Calculated properties

Compound; Symmetry; Case; Method; Remark; Result; experiment
gadolinium chromate(V); #141; (110) facet, 7.6 Å thick; PBEsol; doubtful: the average over energy may be far from the value at the Fermi level itself, and can even change the other way; density of states within about 0.2 eV of the Fermi level 0.558 states/eV per atom; -
Ba2MgAl2As4; P-1; -; r2SCAN; -; "lattice constant a 4.058 Å; lattice constant b 7.593 Å; lattice constant c 8.199 Å"; -
BaSr3Ti4O12; #123; -; optB86b-vdW; -; "computed widest gap near the Fermi level 1.821 eV; computed gap between filled and empty levels 1.821 eV"; Ba0.25Sr0.75TiO3 (alloy, Pm-3m): band gap 3.4 eV (film, UV-vis spectrophotometry)
NiGeP3; #9; -; PBEsol+DMFT; -; "largest lasting moment of a d shell in the paramagnet 0.068 μB; largest instantaneous moment of a d shell 1.014 μB; mass enhancement of the quasiparticles 1.107"; -
Ti4Mn16AlGa3; #215; -; PET-OMat-S (machine-learned potential); -; formation energy -0.2 eV per atom; -
Cs5CuAs2; R-3m; -; PBEsol; -; "elastic constant C13 5.00 GPa; elastic constant C33 42.40 GPa; elastic constant C44 4.06 GPa; Poisson's ratio (Hill average) 0.332; longitudinal speed of sound in a polycrystal 2.270 km/s; transverse speed of sound in a polycrystal 1.139 km/s"; -
MgCd5STe5; #156; neutral S antisite on the Te site (STe) (site 3 of 5), 36-atom cell, chemical potentials of the pure elements; PBEsol; -; formation energy -0.4 eV; -
La3Co3Sb; P63/m; -; PBEsol+DMFT; -; "largest lasting moment of a d shell in the paramagnet 0.582 μB; largest instantaneous moment of a d shell 1.543 μB"; -
Sc5Pd4Au; P4/mmm; (110) surface, 9.2 Å film; HSE12; doubtful: it includes the strain energy of another functional's geometry; surface energy 1.2 J/m²; -
Ti5Ge3; #193; substitutional W impurity at the Ti site (WTi) (8-fold site), 1 out of 20; r2SCAN; -; substitution energy 1.1 eV; -
(10-10) CaAgBi surface; #186; 4.2 Å thick; r2SCAN; -; surface energy 0.7 J/m²; -
InGaN2; #8; substitutional Ge impurity at the In site (GeIn) (site 2 of 4), 1 out of 8; r2SCAN; -; substitution energy 0.7 eV; -
Mg2Pd9In; #123; substitutional Sn impurity at the In site (SnIn), 1 out of 4; r2SCAN+D3(BJ); -; density of states within about 0.4 eV of the Fermi level 0.780 states/eV per atom; -
Ba2SiSeS4; #8; -; PBEsol; -; "hole mass (harmonic mean over directions) 0.773 m_e; energy of mixing from Ba2SiSe5 and Ba2SiS5 in the Cm structure 3.961 meV/atom"; -
RuRhAlSi; F-43m; (110) surface, 8.3 Å film; LDA; -; work function 5.2 eV; -
Sr4Zn; #221; substitutional Al impurity at the Zn site (AlZn), 1 out of 8; PBEsol; -; density of states within about 0.4 eV of the Fermi level 1.330 states/eV per atom; -
zinc-blende beryllium polonide; #216; neutral Po antisite on the Be site (PoBe), Po-rich limit, 32-atom supercell; r2SCAN; -; formation energy 3.5 eV; -
(100) mercury selenide surface; #31; 9.8 Å thick; PBEsol; -; surface energy 0.0 J/m²; -
YPtGa4; Cmcm; -; PET-MAD-S 1.6 (machine-learned potential); -; bulk modulus 91 GPa; -
scandium arsenide; -; film, in (001) orientation,, ~14 Å thick, outermost Sc replaced by Lu; r2SCAN+SOC; -; work function 4.1 eV; -
K2YBiS4; #10; neutral Y vacancy (VY), 32-atom cell, chemical potentials of the pure elements; optB86b-vdW; doubtful: it includes the strain energy of another functional's geometry; formation energy 9.7 eV; -
(110) GaAlNAs surface; #31; 12.6 Å thick; HSE06; doubtful: it includes the strain energy of another functional's geometry; surface energy 0.7 J/m²; -
LiRuO3; #167; -; MACE-MPA-0 (machine-learned potential); -; formation energy -1.4 eV per atom; -
Cu3Al4; R-3m; -; LDA; -; density of states within about 0.4 eV of the Fermi level 0.317 states/eV per atom; -